First-principles data

| Compound | Symmetry | System | expt. | Method | Remark | Result |
|---|---|---|---|---|---|---|
| Ag2InGaTe4 | I-4 | - | AgGa0.5In0.5Te2 (alloy, I-42d): band gap = 1.12 eV (film, 295 K, optical absorption edge), band gap = 1.14 eV (film, optical absorption) | HSE | - | calculated least direct gap 1.08 eV; calculated band gap with spin-orbit coupling 0.85 eV |
| calcium aluminum titanium oxide Ca2AlTiO5 | Ima2, no. 46 | - | - | r²SCAN | - | density 3.56 g/cm³; energy above competing phases 30 meV/atom; cohesive energy 6.21 eV/atom; states at Fermi level 0.15 per eV per atom |
| spinel magnesium gallate | Fd-3m, no. 227 | - | - | DD-r2SCANH with spin-orbit coupling | - | calculated band gap 6.69 eV |
| zinc blende indium antimonide | F-43m, no. 216 | nitrogen interstitial | - | a hydrogen-like model (on r2SCAN's band mass) | a hydrogen-like estimate | defect's donor level, below the conduction-band bottom 0.00 eV; defect's deepest level, from the nearer band edge 0.00 eV |
| Nd3Cu4Ge4 | Immm | (001) surface | - | r²SCAN | - | surface energy 1.42 J/m2 |
| dysprosium titanium silicide DyTiSi | P4/nmm, no. 129 | - | - | r²SCAN | 4f moments left out | net moment 0.15 μB/atom |
| Ta5NbC4 | C2/m | (11-1) surface | - | r²SCAN | - | surface energy 2.77 J/m2 |
| gadolinium lutetium bismuth oxide Gd15LuBi16O48 | R3, no. 146 | - | - | r²SCAN | - | bulk modulus 76 GPa |
| AgPtPS2 | Cmc2_1, no. 36 | - | - | r2SCAN+rVV10 | - | energy of formation -0.44 eV/atom |
| BiCuSe | Pnma | - | - | r2SCAN+rVV10 | - | volume 25.8 Å³/atom |
| ScSbO4 | P2/c, no. 13 | - | - | r²SCAN | - | density 5.48 g/cm³; cohesive energy 5.55 eV/atom |
| Be2GeSiN4 | I-4, no. 82 | - | - | derived from a search for surface states (r2SCAN) | may differ on a face or cut of like energy | share of the crystal's semilocal gap that the face keeps 62 % |
| zirconium aluminum nitride Zr4AlN2 | Cmcm, no. 63 | boron interstitial | - | r²SCAN | - | binding energy of one added B atom -1.23 eV; volume that one added B atom takes up 8.0 Å³; change of the cell's net moment with one B atom added 0.00 μB |
| paraelectric antimony sulfoiodide(001) surface | - | - | - | r2SCAN+rVV10 | - | surface energy 0.27 J/m2 |
| MgZnSeS(11-20) surface | R3m, no. 160 | - | - | r²SCAN | - | adsorption energy of whole H2 in r2SCAN -0.15 eV |
| magnesium indium tin nitride MgIn2SnN4 | I-42m, no. 121 | - | - | r²SCAN | - | energy of formation -0.28 eV/atom |
| V-Fe compound VFe4 | Fmmm, no. 69 | (113) surface plane | - | r²SCAN | - | work function 4.51 eV |
| Ni-Al compound Ni5Al6 | Immm, no. 71 | (100) surface plane, spin-unpolarized | - | r²SCAN | - | surface energy 1.80 J/m2 |
| Er-Rh-In compound Er3Rh2In3 | P-62m, no. 189 | (10-11) surface plane | - | r²SCAN | - | surface energy 1.23 J/m2 |
| antiperovskite Tb3AlC(221) surface | - | - | - | r2SCAN+rVV10 | - | surface energy 1.55 J/m2 |
| ZrMoN2 | P63/mmc | - | - | r²SCAN | - | shear modulus 181 GPa; Young's modulus 450 GPa |
| ruthenium aluminum germanide Ru2AlGe | Fm-3m, no. 225 | - | - | r²SCAN | - | density 9.44 g/cm³; energy above competing phases 9 meV/atom; cohesive energy 5.52 eV/atom; states at Fermi level 0.46 per eV per atom |
| zircon-type BVO(100) surface | - | - | - | r²SCAN | - | semilocal electron affinity 4.69 eV; semilocal ionisation energy 7.67 eV |
| CdCN2 | R-3m | - | - | GGA-PBEsol | - | energy of formation 0.07 eV/atom |